formula	space group	case	functional	remark	result	observed
trigonal GeSi2	P3m1	-	GW (G₀W₀@PBE)	-	calculated smallest valence-to-conduction band gap at the same k-point 1.737 eV	-
tetragonal Sr4Ti3O10	I4/mmm	-1.6% uniaxial deformation along [100]	rigid-ion Morse (force field)	-	strain energy per atom 1.690 meV atom⁻¹; uniaxial stress (tension positive) -2.691 GPa	-
tetragonal RuCoSi4	P4/mmm	-	BLYP	doubtful: it includes the strain energy of another functional's geometry	formation energy per atom -0.10 eV per atom	-
orthorhombic Fe4CoPdNi2	Amm2	-	PET-OMat-S (machine-learned potential)	-	V/N 12.0 A^3/atom	-
w-InN	-	-	PBEsol	-	a 3.531 Å; lattice parameter c 5.703 Å; mass per unit volume 6.947 g/cm^3; average nearest-neighbour interatomic distance 2.152 Å; shortest bond length from N to its first coordination sphere 2.152 Å; d_max from N to its first coordination shell 2.161 Å	a = 3.533, c = 5.692 Å, density = 6.78 g/cm³ (wurtzite)
cubic ScNiZn2	Fm-3m	-	MACE-MPA-0 (machine-learned potential)	-	lowest optical-branch frequency at the BZ center (negative for an imaginary mode) 117.3 cm^-1	-
defect chalcopyrite ZnGa2Se4	-	shear strain of +2.25% between the [110] and [001] directions	PBE	-	harmonic average of the effective mass of holes over crystal directions 0.296 m_0	-
calcite-type ZnCO3	-	-	r2SCAN	without LO-TO splitting	maximum zone-center phonon frequency (no LO-TO splitting) 1417 cm^-1	highest zone-centre phonon = 1408 cm⁻¹ (powder, Raman)